Calculated properties

With HLE17, we obtain for HfSn₃S₃Se₅ (P3m1) (biaxially strained by +1% in the (0001) plane) an energy at which optical absorption first reaches 10 per micrometre of 1.953 eV, a reflectivity R(λ = 589 nm) of 32.75 %, a refractive index at a wavelength of 589 nm of 3.559, an Im(ñ) at 589 nm of 0.618, a refractive index at a wavelength of 193 nm of 1.981 and an Im(ñ) at 193 nm of 2.160.
Calculations on SnSeO (P3₁) ((0001)-plane biaxial strain: +1%, cell clamped out of plane) with B1WC yield a computed min. direct gap of 2.283 eV.
Calculations on MnPt3O6 (Cmmm) with r2SCAN+rVV10 (remark: not the ground state) yield a largest on-site spin moment of 4.385 Bohr magnetons.
Calculations on NbCoNiAl (P4/nmm) with PBEsol+SOC yield a computed energy gap of 0.00 eV.
Calculations on β-nickel diarsenide (biaxially strained by +0.75% in the (001) plane) with r2SCAN+rVV10 yield a cell volume per atom of 16.2 Å³/atom. As measured, unstrained NiAs2 (Pnnm) has a volume of 16.29 Å³/atom (diffraction).
Calculations on CO2 (Pnma) (started as Pnma) with DFT (LDA) (remark: doubtful: it includes the strain energy of another functional's geometry) yield an enthalpy of formation of -1.41 eV atom⁻¹.
Calculations on Ru₂Si (P6₃/mmc) with DFT-r2SCAN yield a cell volume per atom of 13.2 Å³/atom.
Calculations on Nb₃B₂ (P4/mbm) with DFT-r2SCAN yield an a of 6.206 angstrom, a c lattice constant of 3.295 angstrom, a volumetric mass density of 7.862 g/cm^3 and a ⟨d_NN⟩ of 2.228 angstrom. Experiment gives it a = 6.185, c = 3.281 Å (U3Si2 type) and a density of 8 g/cm³ (X-ray).
With r2SCAN+rVV10, we obtain for ordered WTe₀.₂₅S₁.₇₅ (R3m) a volumetric mass density of 7.759 g/cm^3, a ⟨d_NN⟩ of 2.434 angstrom, an a of 6.423 angstrom, a c lattice constant of 19.54 angstrom and an avg. NN distance at the W site (6 neighbors) of 2.449 angstrom.
With DFT-r2SCAN, we obtain for LaFeO3 (P4/mbm) a net magnetization of 0.94 Bohr magnetons per atom. In the lab, LaFeO3 (orthorhombic perovskite, Pnma) shows a saturation moment per atom of 0.0088 μB (single crystal, in a saturating field, weak ferromagnetic moment of canted antiferromagnet, bulk).
Calculations on CdCa₂O₃ (P3̄m1) with DFT-HSE06 yield an electron effective mass m* of 0.39 m0.
Calculations on K2LaSbTe3S (Pm) with rVV10 yield a cell volume per atom of 35.6 Å³/atom.
Calculations on magnesium phosphide (C2/m) (biaxially strained by -0.8% in the (001) plane) with DFT-r2SCAN yield a cell volume per atom of 19.6 Å³/atom. In experiments on unstrained Mg3P2 (Pn-3m), the volume is 20.75 Å³/atom (diffraction).
Calculations on AlFeNbMg (F4̄3m) (same cell size and shape as MgNbRuAl) with N12 yield a G_VRH of 46.52 GPa, a Hill Young's modulus E_H of 121.4 GPa, an elastic stiffness constant C11 of 156.0 GPa, an elastic stiffness constant C12 of 77.45 GPa and an elastic stiffness constant C44 of 52.08 GPa.
Calculations on Sn₂SbTe₂Se (Pm) with optB88-vdW yield an electronic density of states near the Fermi level (within about 0.4 eV) of 0.270 states/eV per atom.
Calculations on cubic perovskite NbBaO₃ ((110)-plane biaxial strain: +2%, cell clamped out of plane) with DFT-r2SCAN yield a ⟨d_NN⟩ of 2.240 angstrom, a minimum first-shell distance around Nb of 2.070 angstrom and a first-shell Nb bond distance (max.) of 2.091 angstrom.
Calculations on Ni₃B₂ (P4/mbm) (pressure: 6 GPa) with DFT-r2SCAN yield an a of 5.331 angstrom, a c lattice constant of 2.863 angstrom, a volumetric mass density of 8.069 g/cm^3 and a ⟨d_NN⟩ of 2.008 angstrom. Measurements on Ni3B2 (phase not stated) at ambient pressure find a density of 7.5 g/cm³ (pycnometric).
With DFT-r2SCAN, we obtain for KAgCl3 (R-3c) (started as R-3c) a cell volume per atom of 25.6 Å³/atom.
Calculations on Co₄Fe₃Si (I4/mmm) with MACE-MPA-0 (machine-learned potential) yield a polycrystalline transverse sound velocity of 3.576 km/s and a θ_D from elastic constants of 529.4 K.
With DFT-PBEsol, we obtain for H₂TaNbO₆ (R3) an electron effective mass m* of 0.62 m0.
Calculations on ordered Mg₀.₅Cd₀.₅ (R3̄m) with DFT-PBEsol yield a cell volume per atom of 21.3 Å³/atom. In the lab, Mg0.5Cd0.5 (Pmma) shows a volume of 21.31 Å³/atom (diffraction).
With AM05, we obtain for TiZr₄C₄ (I4/m) a computed energy gap of 0.00 eV.
Calculations on NbTaMo₂As₆ (Cm) (pressure: 6 GPa) with HISS yield an electronic density of states near the Fermi level (within about 0.2 eV) of 0.283 states/eV per atom.
Calculations on rock-salt lead(II) telluride (Fm3̄m) with MACE-MPA-0 (machine-learned potential) yield a longitudinal sound speed in the polycrystalline material of 2.891 km/s, a polycrystalline transverse sound velocity of 1.610 km/s and a θ_D from elastic constants of 162.6 K. In the lab, it shows a longitudinal speed of sound of 2910 m/s, or 2.91 km/s (rock-salt, ultrasonic), a transverse speed of sound of 1600 m/s, or 1.6 km/s (NaCl type) and a Debye temperature of 125 K (cubic, single crystal).